Calculated properties

In6CrO12 [R-3] / PBEsol (remark: doubtful) / m_h* (harmonic average over directions) 6.329 m₀
WSeTe, 2D sheet / PET-OMat-S (machine-learned potential) / minimum optical phonon frequency ω_min at the Γ point (imaginary modes negative) 136.0 cm⁻¹
monoclinic CdHg5S6 [Pm, No. 6], -2.25% (001) biaxial strain, out-of-plane dimension fixed / PET-OMat-S (machine-learned potential) / strain energy per atom 10.35 meV per atom / average in-plane stress (tensile positive) -2.892 GPa
trigonal Ti2CrN3 [P-3m1, No. 164], sheared by +2.25% between the [1-100] and [0001] axes / r2SCAN / electronic density of states near the Fermi level (within about 0.2 eV) 0.376 states/eV per atom / spin polarization near E_F 3.84 % / highest spin moment of any atom 2.671 μ_B / strain energy per atom 2.840 meV per atom / shear stress 4.372 GPa
Cs2AgCrCl6 [P-3m1], -2% uniaxial strain along [11-20] / PBE / total magnetic moment per atom 0.30 μB per atom
trigonal ordered CdS0.25Se0.75 [P3m1, No. 156] / PET-MAD-S 1.6 (machine-learned potential) / ΔH_f -0.78 eV atom⁻¹
monoclinic Mg2GeHfO6 [Cc, No. 9] / PBE / volume per atom 13.2 A^3/atom
MgZnO2 [R3m], +2.4% biaxial strain in the (0001) plane / r2SCAN / calculated smallest direct gap 2.151 eV; vs expt.: MgZnO2 (alloy, P63mc): band gap = 4.5 eV (film)
cubic KCaZrBiO6 [F-43m, No. 216] / r2SCAN / average electron effective mass 0.35 m₀
rhombohedral ordered InAl0.5Ga0.5O3 [R3, No. 146] / PBEsol / calculated band gap E_g 2.12 eV
HfPtS4 [P2/m], +1.5% biaxial strain in the (100) plane / r2SCAN+D3(BJ) / calculated smallest direct gap 1.216 eV
hexagonal Ag2Hg [P-6m2, No. 187] / r2SCAN (remark: doubtful: it includes the strain energy of another functional's geometry) / ΔH_f 0.07 eV atom⁻¹
cubic ordered PbTe0.25Se0.75 [Pm-3m, No. 221], -3.6% uniaxial strain parallel to [111] / optB86b-vdW / strain energy per atom 5.053 meV per atom / uniaxial stress (tension positive) -1.336 GPa
Co2PdNi2 [R-3m], +1% biaxial strain in the (0001) plane / SevenNet-l3i5 (machine-learned potential) / strain energy per atom 2.765 meV per atom / average in-plane stress (tensile positive) 3.647 GPa
BiSbS3, 2D sheet, uniaxially strained in-plane by +1.5%, normal to a shortest lattice vector / r2SCAN (remark: doubtful) / E_vac − E_CBM 5.24 eV
Cu2TlSe2 [I4/mmm] / PBEsol / electronic density of states near the Fermi level (within about 0.2 eV) 0.450 states/eV per atom
Ba3Pb2O7 [I4/mmm] / PBEsol / calculated band gap E_g 0.36 eV
ThAl [Cmcm], +2.4% uniaxial strain along [100] / PBEsol / electronic density of states near the Fermi level (within about 0.2 eV) 0.987 states/eV per atom / Fermi-surface average of v_F 3.568 10⁵ m/s / strain energy per atom 2.436 meV per atom / uniaxial stress (tension positive) 1.398 GPa
orthorhombic SnSi5 [Cmc21, No. 36] / LDA / ΔH_f 0.19 eV atom⁻¹
rhombohedral Bi3Se4 [R-3m, No. 166], +1.6% uniaxial strain parallel to [1-100] / PBE+D3(BJ) / cell parameter along the c axis 37.21 angstrom / mass density 7.919 g/cm^3 / average nearest-neighbour interatomic distance 2.908 angstrom / shortest Se–neighbor distance in the first coordination shell 2.862 angstrom / longest Se bond length in the first coordination shell 3.147 angstrom / average Poisson strain -0.867 %; vs expt.: unstrained Bi3Se4 (R-3m): a = 4.22, c = 40.4 Å (diffraction)
orthorhombic MoNiSiGe [Pmm2, No. 25] / PET-OMat-S (machine-learned potential) (remark: without LO-TO splitting) / ω_max(Γ) 385 cm⁻¹
Ta2O5 [Pbam], -3% biaxial strain in the (001) plane / PBEsol / a 5.532 angstrom / cell length b 11.60 angstrom / cell parameter along the c axis 3.547 angstrom / mass density 6.448 g/cm^3 / average nearest-neighbour interatomic distance 1.860 angstrom / shortest O–neighbor distance in the first coordination shell 1.816 angstrom; vs expt.: unstrained Ta2O5 (phase not stated): density = 7.8 g/cm³
orthorhombic FeHf2NbO8 [Cmm2, No. 35] / PET-OMat-S (machine-learned potential) / volume per atom 12.2 A^3/atom
2H-BaCoO3 [P63/mmc, No. 194] / PBE+U / total magnetic moment per atom 0.20 μB per atom
ordered W0.5Mo0.5S2, 2D sheet, uniaxially strained in-plane by +2%, normal to a shortest lattice vector / PBEsol / a 3.131 angstrom / cell length b 5.554 angstrom / average nearest-neighbour interatomic distance 2.396 angstrom / z_max − z_min of the atomic positions 3.109 angstrom / shortest W–neighbor distance in the first coordination shell 2.397 angstrom / longest W bond length in the first coordination shell 2.406 angstrom
rhombohedral LiNO3 [R3m, No. 160] / PBE / mass density 1.816 g/cm^3 / average nearest-neighbour interatomic distance 1.402 angstrom / a 5.117 angstrom / cell parameter along the c axis 8.341 angstrom / ⟨d_NN⟩ (Li site, 9-fold coordination) 2.733 angstrom; vs expt.: LiNO3 (hexagonal, R-3c): density = 2.38 g/cm³
monoclinic ordered MgTe0.25Se0.25S0.5 [Cm, No. 8] / PBEsol (remark: doubtful) / m_h* (harmonic average over directions) 0.637 m₀
tetragonal ordered InP0.5As0.5 [P-4m2, No. 115] / PBEsol / energy relative to the R3m ordering -1.255 meV per atom
tetragonal CdTeMoO6 [P-421m, No. 113], +1.2% biaxial strain parallel to (001) / rev-vdW-DF2 / perpendicular strain ε_⊥ along the (001) normal -0.829 %
trigonal Pb3S2Se [P-3m1, No. 164] / r2SCAN (remark: doubtful) / average electron effective mass 0.16 m₀
hexagonal Sc6NiTe2 [P-62m, No. 189] / PBE (remark: doubtful: it includes the strain energy of another functional's geometry) / ΔH_f -0.68 eV atom⁻¹
cubic RuCuAl [F-43m, No. 216], +3% biaxial strain parallel to (111) / PBE / a 5.703 angstrom / mass density 6.891 g/cm^3 / average nearest-neighbour interatomic distance 2.439 angstrom / shortest Ru–neighbor distance in the first coordination shell 2.438 angstrom / longest Ru bond length in the first coordination shell 2.482 angstrom / perpendicular strain ε_⊥ along the (111) normal -4.843 %